Computed values

## monoclinic ordered Ga₁.₅Al₀.₅AsBi (space group Pm), +1% (001) biaxial strain
GGA-PBE results
cell volume per atom: 29 Å³ per atom

## BiTe (space group Fm-3m)
DFT-LDA results
cell volume per atom: 32 Å³ per atom
measured: volume = 33.85 Å³/atom (diffraction)